Formula; Space group; measured; Method; Result
LiFe8O12; #1; -; r²SCAN+U; energy of formation -1.73 eV per atom
natisite-type Li2VSiO5; -; volume 9.98 Å³/atom (293 K, diffraction); r²SCAN+U; volume 9.9 Å³ per atom